First-principles data

PBEsol gives a (100)-oriented surface of SrAu₂Ag₂ (#139) (film thickness 4.1 Å) an average distance from each atom to its closest neighbor of 2.774 Å, a height difference between the highest and lowest nuclei in the film of 2.191 Å and a shortest interatomic distance d_min of 2.678 Å. r2SCAN gives W replacing Hf (site 3 of 4) in ordered HfTa₀.₂₅Nb₀.₇₅N₂ (#6) (site fraction 1/8) a unit-cell parameter a of 7.630 Å, a unit-cell edge length b of 3.029 Å, a c of 7.629 Å, an average bond length at the dopant site (6 nearest neighbors) of 2.194 Å and a volume change per atom of -1.016 %. r2SCAN gives neutral interstitial Ag in Ag₂CdSnS₄ (#6) (32-atom simulation cell, with respect to the elemental phases) a formation energy E_f of 0.6 eV. In the lab, K2Pb2O3 (I213) shows a = 8.419 Å (diffraction). r2SCAN predicts that K₂Pb₂O₃ (#199) has a unit-cell parameter a of 8.450 Å. As measured, undoped CuSbS2 (Pnma) has a band gap of 1.5 eV (approximate). HSE06 predicts that Ge replacing S (3-fold site) in chalcostibite copper antimony disulfide (#62) (site fraction 1/16) has a theoretical width of the largest electronic gap close to EF of 0.374 eV and a theoretical energy separation between the highest filled and lowest empty states of 0.079 eV. HISS+SOC predicts that Cd₄Zn₃S₅Te₂ (#160) has a theoretical width of the largest electronic gap close to EF of 0.442 eV and a theoretical energy separation between the highest filled and lowest empty states of 0.442 eV. MS0 predicts that Ba₂PdAuAl₄ (#38) has a N(E) within ~0.4 eV of EF of 0.479 states/eV per atom. PBEsol gives Al replacing Au in TiAu₄ (#87) (x_Al = 6.25%) (remark: doubtful: the average over energy may be far from the value at the Fermi level itself, and can even change the other way) a N(E) within ~0.4 eV of EF of 0.735 states/eV per atom. HSE03 predicts that Pd substituting for Si in MnFe2Si (Fm-3m) (1 in 8) has a N(E) within ~0.4 eV of EF of 0.508 states/eV per atom, a near-EF spin polarization of -42.63 %, a total magnetization of the cell of 68.17 μB and a maximum site-projected spin moment of 3.477 μB. LDA gives a neutral Ti-on-Sr antisite (site 2 of 2) in Sr3NbTi2O9 (P-3m1) (30-atom cell, from the pure elements) (remark: doubtful: it includes the strain energy of another functional's geometry) a formation energy E_f of 4.2 eV. r2SCAN predicts that B replacing C (6-fold site) in Al₈C₃N₄ (#166) (x_B = 16.7%) has a unit-cell parameter a of 3.228 Å, a c of 55.43 Å, an average bond length at the dopant site (6 nearest neighbors) of 2.133 Å and a volume change per atom of 1.055 %. r2SCAN predicts that VPd3 (Pm-3m) has a near-EF spin polarization of 58.35 % and a maximum site-projected spin moment of 1.613 μB. Measurements on undoped WO3 (phase not stated) find a band gap of 2.8 eV (orthorhombic). HSE06 gives Ir replacing W in tungsten trioxide (#113) (site fraction 1/8) (remark: doubtful) a theoretical width of the largest electronic gap close to EF of 1.262 eV. PET-OMat-S (machine-learned potential) predicts that Nb₂CrMn (#225) (remark: without LO-TO splitting) has a highest optical phonon frequency at Γ of 255 cm^-1. HSE06 gives Sn substituting for Ga in GaAl2AsSb2 (I-4m2) (1 in 5) (remark: doubtful: it includes the strain energy of another functional's geometry) a substitution energy of 1.5 eV. LDA predicts that a neutral Li interstitial in HfTi2O6 (P1) (36-atom cell, from the pure elements) (remark: doubtful: it includes the strain energy of another functional's geometry) has a formation energy E_f of -2.2 eV. r2SCAN predicts that Ga substituting for Sn in ScCuSnSe2Te (Cmcm) (1 in 6) has a unit-cell parameter a of 3.927 Å, a unit-cell edge length b of 13.81 Å, a c of 10.70 Å, an average bond length at the dopant site (8 nearest neighbors) of 3.180 Å and a volume change per atom of 0.535 %. PBEsol predicts that a (10-10)-oriented surface of NaTl₂CrCl₆ (#164) (film thickness 17.9 Å) has an ionization potential of 5.7 eV. HSE06 predicts that a (010)-oriented surface of ScBi₃O₆ (#14) (film thickness 6.2 Å) has an average distance from each atom to its closest neighbor of 2.047 Å, a height difference between the highest and lowest nuclei in the film of 5.058 Å and a shortest interatomic distance d_min of 1.903 Å. HSE03 predicts that a (001)-oriented surface of aluminum niobate (#13) (film thickness 12.2 Å) has a theoretical minimum direct band gap of 4.123 eV. HSE06 gives a neutral Ga monovacancy (13-fold site) in HfV₆Ga₆ (#71) (26-atom supercell) a N(E) within ~0.4 eV of EF of 0.611 states/eV per atom. HSEsol predicts that the (110) surface of Ti4IrAu (P4/mmm) (6.4 Å film) has a theoretical bandgap of 0.0 eV. BEEF-vdW gives PtCo₂CuRuAl₅ (#8) a mean atomic volume of 14 Å^3/atom. LAK predicts that GaAl2In3P3Sb3 (Pmm2) has an electron band mass of 0.13 m_0. TM gives a (010)-oriented surface of MgNiSi (#62) (film thickness 4.0 Å) a WF of 3.8 eV. PBEsol gives ZrIr₂In (#139) a N(E) within ~0.4 eV of EF of 0.263 states/eV per atom. HSE06 gives BaPdGe₂ (#166) (remark: doubtful: it includes the strain energy of another functional's geometry) an E_f of -0.7 eV/atom. PBEsol gives a neutral O monovacancy (5-fold site) in Ba₂CuTeO₆ (#139) (30-atom supercell) an average displacement of first-nearest-neighbor atoms away from the defect site of 0.003 Å and a displacement d_max of the most displaced host atom of 0.107 Å. r2SCAN predicts that ordered CdSn₀.₂₅Ge₀.₇₅As₂ (#119) has an E_f of -0.1 eV/atom. LDA predicts that Ag substituting for Cu in Cu2Al2Se3Te (C2) (25% Ag) has a theoretical width of the largest electronic gap close to EF of 0.768 eV and a theoretical energy separation between the highest filled and lowest empty states of 0.768 eV. PBEsol gives V₁₀CuAu (#12) (remark: doubtful: it relaxed to a cell whose proportions differ from the given one's by over 8%) a mean atomic volume of 13 Å^3/atom. OFR2 gives Zn replacing Si in CsCl-type cobalt monosilicide (site fraction 1/16) a N(E) within ~0.4 eV of EF of 0.526 states/eV per atom, a near-EF spin polarization of -49.57 %, a total magnetization of the cell of 12.38 μB and a maximum site-projected spin moment of 0.772 μB.